DFT results

crystal	symmetry	experimental value	method	cell volume per atom [Å^3/atom]
SrGeSe$_2$	Pmc2$_1$, No. 26	-	r2SCANh	26.3
Pr2Ti3O8I2	Pbcn	-	r²SCAN	17.2
YPd$_2$Al intermetallic	Fm$\bar{3}$m, No. 225	-	r²SCAN	17.9
Zn$_2$Sc$_2$O$_5$ (zinc scandium oxide)	R3m, No. 160	-	r2SCAN+rVV10	12.1
Ho$_2$PSe	Pmmn, No. 59	-	r²SCAN	22.9
hexagonal Sc3In	P63/mmc	volume 23.13 Å³/atom (diffraction)	r²SCAN	23.1
NbMo2Ga2	P4/mbm	-	r2SCAN+rVV10	15.5
Ag$_3$SnTe$_3$ (silver tin telluride)	P2$_1$/c, No. 14	-	r²SCAN	31.7
BaNd$_2$CoO$_5$ (barium neodymium cobalt oxide)	Immm, No. 71	volume 14.87 Å³/atom (diffraction)	HSE	14.9
CaSn intermetallic	Cmcm, No. 63	-	r²SCAN	30.3
CuBe2GaTe4	I-42m	-	r2SCAN+rVV10	24.7
Cu$_2$TiS$_4$ (copper titanium sulfide)	Imma, No. 74	-	r²SCAN	17.8
TiNbTc2	Fm-3m	-	r2SCAN+rVV10	15.3
UFeRh$_2$ intermetallic	Fm$\bar{3}$m, No. 225	-	r²SCAN	16.6
BaVTeO$_6$	P$\bar{3}$1c, No. 163	-	r2SCAN+U	14.9
Cu3In2GaSe6	C2	-	HSE	23.9
double perovskite barium manganese tungstate	Fm-3m, no. 225	-	r2SCANh	13.8
Cu$_3$Ni$_4$GeV$_{16}$O$_{48}$	C2, No. 5	-	r²SCAN	13.0
Bi$_3$O$_2$Te$_3$	I4/mmm, No. 139	-	r2SCAN+rVV10	26.4
CdGa$_2$Cl$_8$ (cadmium gallium chloride)	Pc, No. 7	-	r2SCAN+rVV10	26.4
anti-B-sesquioxide-type Mg$_3$N$_2$	-	-	r²SCAN	11.5
Cd$_4$MnTe$_4$Se	I$\bar{4}$, No. 82	-	r2SCAN+rVV10	32.6
LiSb$_2$(PO$_4$)$_3$	P2$_1$/c, No. 14	-	r2SCAN+rVV10	12.7
6-MnP$_4$	-	volume 14.60 Å³/atom (diffraction)	r²SCAN	14.5